Calculated properties

Formula	Space group	System	Functional	Remark	Volume [Å³ per atom]	experiment
Co2GdGe2	I4/mmm	-	PBEsol+U	not the ground state	15.5	-
AlO3Si	P-31m	uniaxial [1-100] strain of +2%	SevenNet-l3i5+D3(BJ) (machine-learned potential)	-	11.1	-
AgAlSc4Se8	P-42m	-	HSE	-	29.5	-
Pb4Se3SnTe2	R-3m	-	HSE	-	30.9	-
AgAs2Cs4Cu	C2/m	-	GGA-PBEsol	-	34.2	-
bismuth oxysulphide	Pnnm	-	GGA-PBEsol	-	17.4	-
Ga4NAs3	Cm	-	MACE-MPA-0 (machine-learned potential)	-	20.3	-
alpha-cristobalite germanium oxide	P41212	uniaxial [100] strain of +1%	PET-OMAD-S (machine-learned potential)	-	14.9	unstrained GeO2 (P42/mnm): volume 9.20 Å³/atom (diffraction)
B2 RuGa	Pm-3m	+1.5% biaxial strain in the (001) plane	PET-OMAD-S (machine-learned potential)	-	13.5	unstrained RuGa (Pm-3m): volume 13.64 Å³/atom (diffraction)
B6Bi3PSb2	P3m1	-	HSE	-	17.9	-
AsBiSb2Sn2Zn2	P1	uniaxial [001] strain of -2.4%	SevenNet-l3i5 (machine-learned potential)	-	31.5	-
SnTi3	Pm-3m	ε_biax = -0.8% in the (001) plane	HSE	-	17.8	-
chalcopyrite BCuSe2	I-42d	at a pressure of 3 GPa	r²SCAN	-	16.4	-
CoH6LiNa2	P-3m1	-	MACE-MPA-0 (machine-learned potential)	-	10.5	-
SiI3At	Pmn21	-	r²SCAN+D3(BJ)	-	44.5	-
Al5AsGaP5	P3m1	ε_biax = -2.4% in the (0001) plane	r²SCAN	-	20.1	-
Co5Ni3	Cmmm	-	r²SCAN	-	10.6	-
Ga3GdPd2	P6/mmm	-	r²SCAN	-	17.5	-
MoS8W3	Imm2	at a pressure of 4 GPa	GFN1-xTB (tight binding)	-	16.2	-
GeHf2In4O12	P1	-	PET-MAD-S 1.6 (machine-learned potential)	-	11.9	-
BeCu4S5	R3m	+0.5% biaxial strain in the (11-20) plane	GGA-PBEsol	-	16.4	-
ScC2	C2/m	-	HSE	-	11.1	-
PdPt4	C2/m	at a pressure of 8 GPa	OFR2	-	14.6	-
V2CuGa	Ama2	-	r²SCAN	-	13.3	-